Calculated properties

Crystal	Symmetry	Theory	Volume [Å3/atom]	expt.
tetragonal Mg4BaSi3	P4/mmm, tetragonal	DFT-PBE	23.0	volume 22.90 Å³/atom (293 K, diffraction)
Zr3Co4Sn	I4/mmm	DFT (r2SCAN)	16.1	-
orthorhombic PtK2P2	Cmcm, orthorhombic	DFT-PBE	25.5	-
Sr2ZrTiO6	I4/m	DFT (r2SCAN)	12.9	-
Bi2Th3O7Se2	P-3m1	DFT (r2SCAN)	18.2	-
Tl4SnTe2Se	I4/mcm	DFT-PBE	31.9	-
monoclinic UTlO3Cl	P21/m, monoclinic	DFT (r2SCAN)	20.8	-
tetragonal InCuRb2Cl6	I4/mmm, tetragonal	r2SCAN+rVV10	25.3	-
orthorhombic CoLa6Si3	Immm, orthorhombic	DFT (r2SCAN)	27.6	-
LaPtGe	P-6m2	DFT (r2SCAN)	23.0	-
monoclinic ThTe2Se	P21/m, monoclinic	HSEsol	33.1	-
tetragonal Cr2NiS4	I41/amd, tetragonal	r2SCAN+rVV10	16.6	-
tetragonal thallium(I) tetrachlorogallate	I41/a, tetragonal	DFT-PBE	32.3	-
monoclinic Pd3TeSe5	P21, monoclinic	r2SCAN+rVV10	22.9	-
monoclinic Fe2CuBiPbSe6	Cm, monoclinic	DFT (r2SCAN)	24.9	-
RbAgHfTe3	P21/m	DFT-PBE	33.6	volume 31.51 Å³/atom (diffraction)